crystal, symmetry, system, measured, functional, remark, result
Si3Ge2Sn, Imm2, +1.2% biaxial strain in the (001) plane, -, r2SCAN, -, unit-cell edge length a 4.061 Å; lattice parameter b 4.080 Å; unit cell dimension c 17.00 Å; ρ_calc 4.107 g/cm³; average nearest-neighbor distance ⟨d_NN⟩ 2.448 Å; minimum distance from Sn to its nearest neighbors 2.564 Å
monoclinic Fe₂Co₃Ni, "Cm, monoclinic", under biaxial strain of +2.25% in the (100) plane, -, EAM (force field), -, V/N 12 Å^3/atom
β-InSe, -, "under biaxial strain of -4.5% in the (0001) plane, other dimensions fixed", unstrained InSe (P63/mmc): highest zone-centre phonon 227 cm⁻¹ (micro-Raman at room temperature), LDA, without LO-TO splitting, top zone-centre optical mode 249 cm^-1
Ba3Sn2, P43212, -0.5% uniaxial strain along [001], -, r2SCAN, "doubtful: the k-points may have missed a band edge, or a crossing of bands", m_e* 1.19 m0